First-principles data

- Sr2LaMoO6 [C2/m]: r2SCAN+U and HSE06 electronic permittivity 4.36, refractive index 2.09, birefringence 0.030, reflectance below the gap 0.124, electronic polarisability 19.0 Å³ per formula unit, highest polar longitudinal frequency 718 cm-1
- Ba2FeO6Te [C2/m]: r2SCAN+U and HSE06 (remark: has imaginary modes) electronic permittivity 3.93, refractive index 1.98, birefringence 0.025, reflectance below the gap 0.109, electronic polarisability 16.9 Å³ per formula unit, highest polar longitudinal frequency 740 cm-1
- CaCu2F6 [C2/m]: r2SCAN and HSE06 electronic permittivity 2.21, ionic permittivity 5.30, refractive index 1.49, birefringence 0.097, reflectance below the gap 0.038, electronic polarisability 8.31 Å³ per formula unit
- Cu2NaNbS4 [Ama2]: HSE06 electronic permittivity 4.45, refractive index 2.11, birefringence 0.256, reflectance below the gap 0.127, electronic polarisability 24.4 Å³ per formula unit
- infinite-layer CaCuO2: PBEsol+U electronic permittivity 8.63, ionic permittivity 9.43, refractive index 2.94, birefringence 1.252, reflectance below the gap 0.242, electronic polarisability 7.94 Å³ per formula unit
- MnO6SnZr [P42nm]: r2SCAN+U and HSE06 electronic permittivity 5.24, ionic permittivity 14.5, refractive index 2.29, birefringence 0.139, reflectance below the gap 0.154, electronic polarisability 14.3 Å³ per formula unit
- tungstenite (S2W) [P63/mmc]: r2SCAN and r2SCAN+rVV10 electronic permittivity 10.5, ionic permittivity 0.02, refractive index 3.24, birefringence 1.350, reflectance below the gap 0.279, electronic polarisability 9.99 Å³ per formula unit; vs experiment: refractive index = 3.75 (at 1550 nm, in the basal plane, spectroscopic ellipsometry), size of the birefringence = 1.31 (roughly, optically negative, for light of 1,550 nm, by spectroscopic ellipsometry, on exfoliated multilayer flakes); S2W (3R, R3m): electronic permittivity = 6.8 (along c, 77 K, derived from reflectance at 0.83 um, liquid-nitrogen temperature)
- CoO5SbSr [C2/c]: r2SCAN+U and HSE06 electronic permittivity 4.09, ionic permittivity 13.0, refractive index 2.02, birefringence 0.170, reflectance below the gap 0.115, electronic polarisability 13.0 Å³ per formula unit
- GeK2O6U [P42/m]: r2SCAN electronic permittivity 3.26, ionic permittivity 12.8, refractive index 1.81, birefringence 0.007, reflectance below the gap 0.083, electronic polarisability 16.7 Å³ per formula unit
- double perovskite CuO6Sr2Te: r2SCAN and HSE06 electronic permittivity 3.92, ionic permittivity 10.4, refractive index 1.98, birefringence 0.064, reflectance below the gap 0.108, electronic polarisability 14.8 Å³ per formula unit
- BiS2 [C2/m]: r2SCAN and r2SCAN+rVV10 electronic permittivity 12.0, ionic permittivity 40.9, refractive index 3.46, birefringence 0.604, reflectance below the gap 0.304, electronic polarisability 13.5 Å³ per formula unit
- Na4OI2 [I4/mmm]: HSE06 electronic permittivity 3.16, refractive index 1.78, birefringence 0.001, reflectance below the gap 0.078, electronic polarisability 17.2 Å³ per formula unit